Calculated properties

compound & space group & case & functional & remark & result & measured \\
\hline
tetragonal Co2 Nb1 Ti1 & P4/mmm & - & DFT (PBEsol) & not the ground state & magnetic moment 0.57 Bohr magnetons per atom & - \\
monoclinic barium bismuthate & C2/m & +1.2% biaxial strain in the (010) plane & DFT (PBEsol) & - & calculated VBM–CBM gap 0.00 eV & - \\
hexagonal Al1 Co4 Ge1 & P-6m2 & - & SevenNet-l3i5 (machine-learned potential) & without LO-TO splitting & highest-frequency Γ mode without LO–TO splitting 360 cm⁻¹ & - \\
cubic palladium monogermanide (PdGe) & P213 & - & DFT (PBEsol) & - & cell volume per atom 15.5 Å^3/atom & PdGe (Pnma): volume 15.75 Å³/atom (diffraction) \\
orthorhombic Al1 As4 B3 & Pmm2 & - & rev-vdW-DF2 & - & ΔEf 0.42 eV/atom & - \\
Mg4PBr5 & P-62m & - & DFT (PBE) & - & mh* (harmonic average over directions) 1.605 m₀; modulus of rigidity (Hill average) 10.26 GPa; E_Hill 27.41 GPa; elastic tensor component C11 37.67 GPa; elastic tensor component C12 29.40 GPa & - \\
InGaAl2O6 & Cm & - & r²SCAN+rVV10 & - & effective mass of electrons 0.30 m₀ & - \\
monoclinic N2 Nb1 Ru1 & P2/m & on the lattice of TaNbN2 & DFT (r2SCAN) & - & density of states within about 0.4 eV of the Fermi energy 0.512 states/eV per atom & - \\
Ti2Nb4C3 & P-3m1 & - & PW91 & doubtful: it includes the strain energy of another functional's geometry & ΔEf -0.60 eV/atom & - \\
tetragonal Ga1 In1 & I-4m2 & - & RPBE & - & density of states within about 0.2 eV of the Fermi energy 0.514 states/eV per atom; mean carrier speed at the Fermi energy 12.79 10⁵ m/s & - \\
delafossite CuAlO2 & R-3m & +1.2% biaxial strain in the (0001) plane & DFT (PBE) & - & cell volume per atom 10.5 Å^3/atom & unstrained CuAlO2 (R-3m): volume 10.04 Å³/atom (diffraction) \\
BiBr & C2/m & - & GW (G0W0 from PBEsol) & - & calculated VBM–CBM gap 1.25 eV & - \\
tetragonal Hf1 N3 Nb1 Zr1 & I4mm & +2% biaxial strain in the (001) plane & PET-MAD-S 1.6 (machine-learned potential) & - & strain energy 15.62 meV per atom; mean in-plane stress (negative in compression) 10.24 GPa & - \\
trigonal Mo1 Nb1 Se1 Te3 & P3m1 & - & rev-vdW-DF2 & - & ΔEf -0.41 eV/atom & - \\
layered lithium cobalt oxide & - & +2% biaxial strain in the (0001) plane & vdW-DF2 & - & calculated VBM–CBM gap 0.93 eV & - \\
Sc2CdS4 & Fd-3m & - & DFT (PBE) & - & calculated VBM–CBM gap 0.83 eV & optical gap 2.3 eV (spinel, optical absorption) \\